[HSE06@PBE] A-type O3Y2 in P-3m1, (11-20) surface plane, film 5.5 angstroms in thickness: theoretical E_gap = 3.65 eV; vs measured: bulk O3Y2 (Ia-3): band gap 5.6 eV (approximate)
[BLYP] AlLu4NbO10 in Cc, Vac_O× center (site 5 of 10), pure-element reservoirs, 32-atom supercell (remark: doubtful: it includes the strain energy of another functional's geometry): energy of formation = 6.21 eV
[PBEsol] Cu2Ni in Immm, (010) surface plane, film 10.6 angstroms in thickness: density of states N(E) averaged over approximately EF ± 0.2 eV = 0.783 states/eV per atom
[SevenNet-0 (machine-learned potential)] orthorhombic FeTe2, (001) surface plane, film 9.6 angstroms in thickness: surface energy per unit area = 0.86 J m⁻²
[PBEsol] Co6MnPt in P4/mmm, Zn_Co center (next to 8 Co and 4 Mn), x_Zn = 4.17%: density of states N(E) averaged over approximately EF ± 0.4 eV = 1.454 states/eV per atom, spin polarization near EF = -20.14 %, M_tot per cell = 43.31 μ_B, largest local magnetic moment (spin contribution) = 2.277 μ_B
[PET-OMAD-S+D3(BJ) (machine-learned potential)] BrCl2Mg6P3 in R32: bulk elastic modulus = 55 GPa
[HSE06+D3(BJ)] Mg2N4SiSn in I-4: theoretical E_gap = 3.27 eV
[PBE0@PBE] matlockite-type BaClF in P4/nmm, (100) surface plane, film 10.9 angstroms in thickness: ionization potential (IP) = 7.43 eV
[HSE06@PBE] O4SSn in Pnma, nanosheet, number of layers: 1: ionization potential (IP) = 8.98 eV
[PBE+D3] Ge3N4 in I-43d, S_N center, 1 out of 16: theoretical max. energy gap near EF = 0.920 eV, theoretical occupied-unoccupied gap = 0.000 eV
[HSE06] InGa3N4 in P3m1, neutral Ga vacancy (site 3 of 3), 32-atom cell (remark: doubtful): theoretical max. energy gap near EF = 0.975 eV; vs measured: InGa3N4 (alloy, P63mc): band gap 2.55 eV (film, 105 nm, 295 K, optical transmission)
[r²SCAN+D3(BJ)-ATM] Ga4In2S5Se, Vac_S× center (site 1 of 5) in a sheet, 36-atom supercell (remark: doubtful): ionization potential (IP) = 5.70 eV
[PBE] GeHfO8Ti2 in Pm: mean atomic volume = 17.4 Å³ per atom
[PBEsol] ordered Hf0.5Zr0.5O2 in Pmmn, (100) surface plane, film 5.4 angstroms in thickness: theoretical direct gap Eg,dir = 2.560 eV
[PBEsol] NiPdSi2 in P21, (001) surface plane, film 9.3 angstroms in thickness: workfunction = 4.58 eV
[PBEsol] CdS2SeTeZn3 in Cm: mean atomic volume = 23.4 Å³ per atom